Formula  Space group  System  lab value  Theory  Remark  Result
K2YBiS4  No. 10  -  -  HSE06 hybrid DFT  -  volume 26.6 Å³ per atom
WV2B6  No. 191  -  -  PET-OMAD-S (machine-learned potential)  -  bulk modulus 272 GPa
ZrVCr4  F-43m  -  -  HSE06 hybrid DFT  -  density of states within about 0.4 eV of the Fermi level 0.452 states/eV per atom; shear modulus (Hill average) 63.62 GPa; Young's modulus (Hill average) 174.9 GPa; highest zone-centre vibration of the computed cell 408.5 cm⁻¹; energy of mixing from ZrCr2 and VCr2 in the Fd-3m structure 20.9 meV/atom; Poisson's ratio (Hill average) 0.375
ordered Sn0.25Ge0.75S0.5Se0.5  No. 160  -  -  r2SCAN meta-GGA  doubtful: it relaxed to a cell whose proportions differ from the given one's by over 8%  volume 23.7 Å³ per atom
MgZnIn2F6  Fm-3m  -  -  DFT (PBEsol)  without LO-TO splitting  highest zone-center phonon frequency 461 cm⁻¹
V3Ru2Ir  No. 12  -  -  DFT (PBEsol)  -  density of states within about 0.2 eV of the Fermi level 1.374 states/eV per atom; shear modulus (Hill average) 75.23 GPa; Young's modulus (Hill average) 206.9 GPa; Poisson's ratio (Hill average) 0.375; longitudinal speed of sound in a polycrystal 5.756 km/s; transverse speed of sound in a polycrystal 2.573 km/s
CaAuZn2Sn  Fmm2  -  -  HSE06 hybrid DFT  -  computed band gap 0.00 eV
MnAg2AuS4  No. 121  +1% biaxial strain in the (001) plane, other dimensions held  -  DFT-LDA  -  density of states within about 0.2 eV of the Fermi level 0.479 states/eV per atom; spin polarisation near the Fermi level 63.03 %; largest spin moment on one atom 2.322 μB
TiTe2S  P21/m  -  -  r2SCAN+SOC  doubtful: it includes the strain energy of another functional's geometry  energy of mixing from TiS3 and TiTe3 in the P21/m structure 18.36 meV/atom
wurtzite BeO  P63mc  -1% uniaxial strain along [11-20]  unstrained BeO (hexagonal, P63mc): refractive index = 1.72 (at 589 nm); unstrained BeO (wurtzite, P63mc): exciton binding energy = 175 meV  HSE06+BSE  -  binding energy of the lowest direct exciton 0.660 eV; energy of the lowest bright exciton 8.928 eV; refractive index at 589 nm with excitons 1.792
Ga3Al2Bi3Sb2  C2  -  -  BEEF-vdW  -  computed band gap 0.00 eV
diamond (C)  -  +2.4% biaxial strain in the (110) plane  unstrained C (diamond, Fd-3m): highest zone-centre phonon = 1332 cm⁻¹ (single crystal, Raman)  DFT (PBEsol)  without LO-TO splitting  highest zone-center phonon frequency 1290 cm⁻¹
rock-salt ScSe  -  +0.75% biaxial strain in the (110) plane  unstrained ScSe (Fm-3m): volume = 20.09 Å³/atom (diffraction)  r2SCAN meta-GGA  -  volume 20.5 Å³ per atom
ordered Mg0.25Zn0.75O  No. 38  -  Mg0.25Zn0.75O (alloy, wurtzite, P63mc): band gap = 3.8 eV (film, 300 K, optical absorption)  LAK  -  computed band gap 1.93 eV
Cu2NiSnO4  No. 10  -  -  vdW-DF-cx  -  net magnetic moment 0.25 μB per atom
pyrite-type SnO2  -  -  SnO2 (tetragonal, hexagonal or orthorhombic): density = 6.95 g/cm³  r2SCAN meta-GGA  -  lattice constant a 5.101 Å; density 7.543 g/cm³; mean distance to the nearest neighbour 2.083 Å